Within r²SCAN+rVV10, CuTi2Sb3 (space group No. 115) is found to have a V/N of 19.5 A^3/atom. Measurements on it find a volume of 22.18 Å³/atom (diffraction).
Within DFT-r2SCAN, Ga8SbP7 (space group F-43m) is found to have a V/N of 21.3 A^3/atom.